First-principles data

Within HSE06 hybrid DFT, tetradymite-type Sb₂Te₂Se is found to have a calculated minimum direct band gap of 0.39 eV. Experiment gives it a band gap of 0.34 eV (296 K, optical transmission).
CdAsP (I212121) was studied in HSE06 hybrid DFT, where its calculated minimum direct band gap equals 1.76 eV, its crystal density equals 5.05 g/cc and its signed distance to the hull of all other phases (positive above) equals 38 meV/atom.
Within HSE06 hybrid DFT, monoclinic Ca₂TiSnO₆ (P2₁/c, No. 14) is found to have a calculated minimum direct band gap of 4.11 eV.
CsKI2 (Fm-3m) was studied in HSE06 hybrid DFT, where its calculated minimum direct band gap equals 4.82 eV.
Within r2SCAN+rVV10, orthorhombic ordered CsSn₀.₅Ge₀.₅Br₃ (Amm2, No. 38) is found to have a calculated minimum direct band gap of 0.50 eV. As measured, CsSn0.5Ge0.5Br3 (alloy, Pm-3m) has a band gap of 1.9 eV (diffuse reflectance).
orthorhombic CaAlB₃O₇ (Cmme, No. 67) was studied in HSE06 hybrid DFT, where its calculated minimum direct band gap equals 7.26 eV.
Within HSE06 hybrid DFT, CuCd2I5 (Cmcm) is found to have a calculated minimum direct band gap of 2.51 eV.
BaCuCl (P4/nmm) was studied in HSE06 hybrid DFT, where its calculated minimum direct band gap equals 1.85 eV.
Na2AuAs (Cmcm) was studied in HSE06 hybrid DFT, where its calculated minimum direct band gap equals 0.81 eV.
Within HSE06 hybrid DFT, SrGeI4 (P21/m) is found to have a calculated minimum direct band gap of 3.20 eV.
tetragonal GaAsCl₈ (P-4, No. 81) was studied in HSE06 hybrid DFT, where its calculated minimum direct band gap equals 2.73 eV.
Within HSE06 hybrid DFT, hexagonal CsGaSiO₄ (P6₃, No. 173) is found to have a calculated minimum direct band gap of 6.01 eV, a crystal density of 4.20 g/cc and a signed distance to the hull of all other phases (positive above) of 28 meV/atom.